First-principles data

At the r2SCAN+rVV10 level, hexagonal Co2Ge (P63/mmc) shows a density of states N(E) averaged over approximately EF ± 0.2 eV of 0.872 states/eV per atom. According to HSE06, WRu2Ni (P4/mmm) (+2% uniaxial strain along [001]) has a mean atomic volume of 13 Å^3/atom. At the SevenNet-0 (machine-learned potential) level, In3ScAl2Sb6 (Pmm2) shows a modulus of rigidity (Hill average) of 11.71 GPa, a VRH Young's modulus of 32.17 GPa, a ν (Hill average) of 0.374, a polycrystalline longitudinal sound velocity of 3.504 km s⁻¹, a polycrystalline transverse sound velocity of 1.573 km s⁻¹ and a Debye temperature (elastic) of 162.5 K. At the r2SCAN level, MgHg6Se5Te2 (R3m) (-0.8% biaxial strain in the (0001) plane) shows an E_strain of 0.972 meV atom⁻¹ and an avg. in-plane stress (+ = tension) of -0.632 GPa. At the PBEsol level, Sr2GeO4 (I4/mmm) shows an enthalpy of formation of -2.5 eV atom⁻¹. At the PBEsol level, Cu2Au3Sn (C2/m) shows a calculated electronic band gap of 0.0 eV. At the PET-OMat-S (machine-learned potential) level, Cd5HgS4Te2 (P3m1) shows a K0 of 44 GPa. At the HSE06 level, BeCd2Hg2Se5 (I-4m2) shows a calculated electronic band gap of 0.9 eV. At the LDA level, C3IN (P21/m) (remark: doubtful: it includes the strain energy of another functional's geometry) shows an enthalpy of formation of 0.8 eV atom⁻¹. According to PBEsol, TlGeGaF6 (P3) (remark: doubtful) has an orientationally averaged effective hole mass (harmonic average) of 4.757 m_0. At the HSE12s level, SrNi2As2 (I4/mmm) (+3% biaxial strain in the (100) plane, other dimensions held) shows a density of states N(E) averaged over approximately EF ± 0.2 eV of 0.387 states/eV per atom, an E_strain of 14.07 meV atom⁻¹ and an avg. in-plane stress (+ = tension) of 3.687 GPa. According to AM05, NbNi2Zn3 (P4/mmm) has a density of states N(E) averaged over approximately EF ± 0.2 eV of 0.506 states/eV per atom. According to revPBE0, ordered K0.4Li0.6I (C2/m) has a calculated electronic band gap of 5.7 eV. At the HSE06+D3(BJ) level, InGa3TeSe2S (Cm) shows a mean atomic volume of 26 Å^3/atom. At the PET-OMat-S (machine-learned potential) level, Ni3IrCo4 (C222) shows a K0 of 177 GPa. According to PBEsol, ScCoSi (P4/nmm) has a mean atomic volume of 15 Å^3/atom. At the PBEsol level, ScLaPt2Al2 (P-3m1) (at 8 GPa) (remark: without LO-TO splitting) shows a maximum zone-center phonon frequency (no LO-TO splitting) of 356 cm^-1. At the HSE06 level, CaCdSn (P6_3mc) (on the lattice of SrCdSn) (remark: without LO-TO splitting) shows a maximum zone-center phonon frequency (no LO-TO splitting) of 176 cm^-1. According to r2SCAN+rVV10+SOC, CoSn2 (Fm-3m) (-0.5% biaxial strain in the (001) plane) has a density of states N(E) averaged over approximately EF ± 0.2 eV of 0.531 states/eV per atom, a Fermi velocity averaged over the Fermi surface of 5.978 10⁵ m/s, an E_strain of 0.632 meV atom⁻¹ and an avg. in-plane stress (+ = tension) of -1.008 GPa. Experiment gives Ni3Al (Cu3Au type, Pm-3m) a band gap of 0 eV (a metal, no gap). At the HSE06 level, D022 Ni3Al shows a calculated electronic band gap of 0.0 eV. Measurements on Cu2InGaTe4 (alloy, I-42d) find a band gap of 1.27 eV (film, optical absorption). According to TASK, Cu2InGaTe4 (I-4) has a calculated minimum direct band gap of 1.572 eV. At the HSE06 level, AgYSn2 (P4/mmm) (on the lattice of MgYSn2) shows a calculated electronic band gap of 0.0 eV. As measured, TiCo2 (Fd-3m) has a volume of 12.55 Å³/atom (diffraction). At the PBEsol level, C15 TiCo2 (Fd-3m) shows a mean atomic volume of 12 Å^3/atom. At the LDA level, NbPtGa (F-43m) (+1% uniaxial strain along [001]) shows a calculated electronic band gap of 0.4 eV. According to r2SCAN, ZnIr2Ga (Fm-3m) has a mass per unit volume of 15.85 g cm⁻³, an avg. NN distance rNN of 2.605 Å, a lattice parameter a of 6.016 Å and a mean distance between the iridium site and the 8 closest atoms of 2.605 Å. At the LDA level, Y3NiAl3Ge2 (P-62m) shows a density of states N(E) averaged over approximately EF ± 0.2 eV of 0.507 states/eV per atom. According to r2SCAN, MgZn3Si4As8 (P1) has a mean atomic volume of 22 Å^3/atom. According to LDA, Sr2ZrPbO6 (P2_1/c) has a mean atomic volume of 14 Å^3/atom. At the PET-OMat-S (machine-learned potential) level, Y3TiRu4 (P4/mmm) shows a min. optical phonon freq. at Γ (imag. as negative) of 47.46 cm^-1. At the DD-r2SCANH level, GaAl2PAs2 (P3m1) shows a calculated minimum direct band gap of 2.401 eV. In experiments on unstrained VPd3 (I4/mmm), the volume is 14.34 Å³/atom (diffraction). At the SevenNet-0 (machine-learned potential) level, VPd3 (Pm-3m) (+0.8% biaxial strain in the (111) plane) (remark: not the ground state) shows a mean atomic volume of 15 Å^3/atom. According to MACE-MPA-0 (machine-learned potential), Ca2Co3Zn (R-3m) has a mean atomic volume of 17 Å^3/atom.